hexagonal close-packed Zr by PBEsol -> volume 22.5 Å³ per atom; vs experiment: volume = 23.28 Å³/atom (diffraction)
LaInO₃ [R3̄c] by revPBE -> volume 15.0 Å³ per atom; vs experiment: LaInO3 (Pnma): volume = 13.97 Å³/atom (295 K, diffraction)
LaCoSi [P4/nmm] by MACE-MPA-0 (machine-learned potential) -> volume 19.8 Å³ per atom
W₂Se₃S [Cm] by PET-OMAD-S+D3(BJ) (machine-learned potential) -> volume 18.3 Å³ per atom